Calculated properties

## C15 SrRh<sub>2</sub>
DFT-r2SCAN results
remark: without LO-TO splitting
highest zone-center phonon frequency: 214 cm-1

## wolframite-type scandium orthotantalate, (001) biaxial strain, ε = -4.5%
PET-MAD-S 1.6+D3(BJ) (machine-learned potential) results
remark: without LO-TO splitting
highest zone-center phonon frequency: 874 cm-1

## ordered Sn<sub>0.2</sub>Si<sub>0.3</sub>Ge<sub>0.5</sub> (I-4m2)
GFN1-xTB (tight binding) results
remark: without LO-TO splitting
highest zone-center phonon frequency: 337 cm-1

## ordered Ga<sub>0.75</sub>Al<sub>0.25</sub>As (P-4m2), (001) biaxial strain, ε = +2%
DFT-PBEsol results
remark: without LO-TO splitting
highest zone-center phonon frequency: 362 cm-1

## ordered Ge<sub>0.25</sub>Si<sub>0.75</sub> (P2<sub>1</sub>/m), P = 3 GPa
PET-OMat-S (machine-learned potential) results
remark: without LO-TO splitting
highest zone-center phonon frequency: 510 cm-1
expt.: Ge0.25Si0.75 (diamond-type random alloy, Fd-3m): highest zone-centre phonon = 502 cm⁻¹ (film, 300 K, Raman scattering)

## InGa<sub>3</sub>Al<sub>2</sub>P<sub>6</sub> (Cm)
GFN1-xTB (tight binding) results
remark: without LO-TO splitting
highest zone-center phonon frequency: 396 cm-1

## ordered Ge<sub>1.5</sub>Si<sub>0.5</sub>C (P6<sub>3</sub>/mmc)
PET-OMAD-S (machine-learned potential) results
remark: without LO-TO splitting
highest zone-center phonon frequency: 364 cm-1

## ordered In<sub>0.5</sub>Ga<sub>0.5</sub>Se, two-dimensional crystal
DFT (LDA) results
remark: without LO-TO splitting
highest zone-center phonon frequency: 279 cm-1

## cuprite red copper oxide, (111) biaxial strain, ε = +1.2%
optB88-vdW results
remark: without LO-TO splitting
highest zone-center phonon frequency: 623 cm-1
expt.: unstrained Cu2O (cuprite, Pn-3m): highest zone-centre phonon = 605 cm⁻¹ (single crystal, infrared reflectance with Kramers-Kronig transformation)

## NbGaP (P-62m)
MACE-MPA-0 (machine-learned potential) results
remark: without LO-TO splitting
highest zone-center phonon frequency: 316 cm-1

## Ga7N2P5 (R3m)
GFN1-xTB (tight binding) results
remark: without LO-TO splitting
highest zone-center phonon frequency: 450 cm-1

## rhombohedral barium metatitanate, (0001) biaxial strain, ε = -2.4%
PET-OMat-S+D3(BJ) (machine-learned potential) results
remark: without LO-TO splitting
highest zone-center phonon frequency: 545 cm-1
expt.: unstrained BaTiO3 (R3m): highest zone-centre phonon = 522 cm⁻¹ (single crystal, Raman scattering)